Calculated properties

Calculations on orthorhombic TaW3O8 (Pmmm, No. 47) with DFT-LDA (remark: doubtful: it includes the strain energy of another functional's geometry) yield a formation energy of -2.5 eV per atom.
Calculations on monoclinic Ga2AlAs2Sb (Cm, No. 8) with GGA-PBE yield a hole mass (harmonic mean over directions) of 0.068 m_e.
With r²SCAN, we obtain for monoclinic TiNbCN (Cm, No. 8) (+1.5% biaxial strain in the (001) plane) a lattice constant a of 13.70 Å, a lattice constant b of 3.129 Å, a lattice constant c of 6.143 Å, a density of 6.499 g/cm³, a mean distance to the nearest neighbour of 2.166 Å and a shortest distance from Ti to its first shell of neighbours of 2.126 Å.
With r²SCAN, we obtain for rhombohedral InPbTe (R-3m, No. 166) a density of states within about 0.2 eV of the Fermi level of 0.189 states/eV per atom.
Calculations on orthorhombic WCrO4 (Immm, No. 71) (+3% shear strain between [001] and [010]) with PET-OMat-S (machine-learned potential) (remark: doubtful: it relaxed to a cell whose proportions differ from the given one's by over 8%) yield an energy relative to the unstrained cell of 3.091 meV/atom and a shear stress of 2.912 GPa.
With MACE-MPA-0 (machine-learned potential), we obtain for BiGaAsSb (R3m) a shear modulus (Hill average) of 13.38 GPa, a Young's modulus (Hill average) of 36.02 GPa, an elastic constant C11 of 59.49 GPa, an elastic constant C12 of 32.32 GPa, an elastic constant C13 of 32.88 GPa and an elastic constant C33 of 42.47 GPa.
With GGA-PBEsol, we obtain for trigonal MgZn2Se3 (P3m1, No. 156) an elastic constant C13 of 36.48 GPa, an elastic constant C33 of 106.5 GPa, an elastic constant C44 of 17.51 GPa, a Poisson's ratio (Hill average) of 0.330, a longitudinal speed of sound in a polycrystal of 4.380 km/s and a transverse speed of sound in a polycrystal of 2.207 km/s.
Calculations on monoclinic CuAlI3Br (Cm, No. 8) with HSE03 yield a calculated band gap of 1.4 eV.
With DFT-LDA, we obtain for orthorhombic Ba2FeVO6 (Pmm2, No. 25) a density of states within about 0.2 eV of the Fermi level of 0.274 states/eV per atom, a spin polarisation near the Fermi level of -39.84 % and a largest spin moment on one atom of 3.190 μB.
With LDA (VWN), we obtain for TiZr4N5 (Immm) a density of states within about 0.2 eV of the Fermi level of 0.360 states/eV per atom.
With GGA-PBEsol, we obtain for MgScS2I (I-4m2) (remark: without LO-TO splitting) a highest zone-center phonon frequency of 377 cm⁻¹.
With GGA-PBE, we obtain for hexagonal InAlO3 (P6_3/mmc, No. 194) (+2% biaxial strain in the (10-10) plane) a lattice constant c of 12.26 Å, a density of 5.491 g/cm³, a mean distance to the nearest neighbour of 1.965 Å, a shortest distance from Al to its first shell of neighbours of 1.884 Å, a longest distance from Al to its first shell of neighbours of 1.933 Å and a strain normal to the (10-10) plane of -1.822 %.
Calculations on a 2D sheet of YZrCl2 with DFT-LDA (remark: doubtful) yield a work function of 5.1 eV.
With r²SCAN, we obtain for rhombohedral TiV3O6 (R3, No. 146) (+1% biaxial strain in the (0001) plane) a net magnetic moment of 0.1 μB per atom.
With GGA-PBEsol, we obtain for CaPbZrTiO6 (Pm) (+3% biaxial strain in the (010) plane) a longest distance from Ti to its first shell of neighbours of 2.073 Å and a strain normal to the (010) plane of -2.310 %.
With GGA-PBEsol, we obtain for hexagonal NbCrPb (P-62m, No. 189) a volume of 18 Å³ per atom.
With PBE+D3(BJ), we obtain for TaMoS4 (P-6m2) (-2% biaxial strain in the (0001) plane) a volume of 17 Å³ per atom.
With GGA-PBE, we obtain for cubic carbon (Ia-3, No. 206) a density of 3.557 g/cm³, a mean distance to the nearest neighbour of 1.456 Å, a lattice constant a of 4.477 Å and a mean distance from the C site to its 4 nearest neighbours of 1.587 Å. Experiment gives C (lonsdaleite (hexagonal diamond), P63/mmc) a density of 3.51 g/cm³ (calculated density).
Calculations on orthorhombic ordered W0.375Mo0.625 (Cmm2, No. 35) (+1.2% uniaxial strain along [100]) with GGA-PBEsol yield a density of states within about 0.2 eV of the Fermi level of 0.595 states/eV per atom, an energy relative to the unstrained cell of 2.428 meV/atom and a uniaxial stress, positive in tension of 4.448 GPa.
Calculations on orthorhombic Ti3Mn3InBi (Amm2, No. 38) with r²SCAN (remark: doubtful) yield a net magnetic moment of 0.7 μB per atom.
With GGA-PBE, we obtain for monoclinic ordered CaW0.5Mo0.5O4 (C2, No. 5) a lattice constant a of 11.44 Å, a lattice constant b of 6.560 Å, a lattice constant c of 4.971 Å, a density of 4.732 g/cm³, a mean distance to the nearest neighbour of 1.912 Å and a β of the conventional cell of 113.4 °.
Calculations on rhombohedral Rb2Ni3GeF12 (R-3m, No. 166) with PBE+U yield a volume of 15 Å³ per atom.
Calculations on trigonal ZrMoN2 (P-3m1, No. 164) (+0.5% biaxial strain in the (0001) plane) with GGA-PBE (remark: doubtful) yield a density of states within about 0.2 eV of the Fermi level of 0.349 states/eV per atom.
Calculations on trigonal In2AlNAs2 (P3m1, No. 156) (at 4.5 GPa) with DFT-LDA yield a density of states within about 0.2 eV of the Fermi level of 0.191 states/eV per atom.
With GGA-PBE, we obtain for β-silver telluride (P2_1/c, No. 14) (+3% biaxial strain in the (001) plane) a volume of 24 Å³ per atom. Measurements on unstrained Ag2Te (P21/c) find a volume of 22.61 Å³/atom (diffraction).
With GGA-PBEsol, we obtain for WC (P63mc) a density of 13.15 g/cm³, a mean distance to the nearest neighbour of 1.973 Å, a lattice constant a of 3.090 Å, a lattice constant c of 5.981 Å and a mean distance from the C site to its 4 nearest neighbours of 2.034 Å. Experiment gives WC (hexagonal, P-6m2) a density of 15.6 g/cm³.
With SevenNet-l3i5 (machine-learned potential), we obtain for orthorhombic Cu6ZnBi (Pmm2, No. 25) (-2% biaxial strain in the (010) plane) an energy relative to the unstrained cell of 3.667 meV/atom and a mean in-plane stress, positive in tension of -1.963 GPa.
With AM05, we obtain for CrSi2 (I4/mmm) (remark: doubtful) a density of states within about 0.2 eV of the Fermi level of 0.114 states/eV per atom.
Calculations on tetragonal ordered Na0.4Li0.6F (I4/mmm, No. 139) with HSE yield a calculated smallest direct gap of 9.223 eV.
With r2SCAN+D3(BJ), we obtain for RbBH8O7 (P-1) a calculated smallest direct gap of 4.481 eV.
Calculations on tetragonal Si5C3Ge2 (I-4m2, No. 119) (+1.5% biaxial strain in the (001) plane) with r²SCAN yield a strain normal to the (001) plane of -1.299 %.
Calculations on monoclinic ScAlTa2O8 (P2, No. 3) with SevenNet-l3i5 (machine-learned potential) yield a lowest optical phonon at the zone centre (negative if imaginary) of 100.7 cm⁻¹.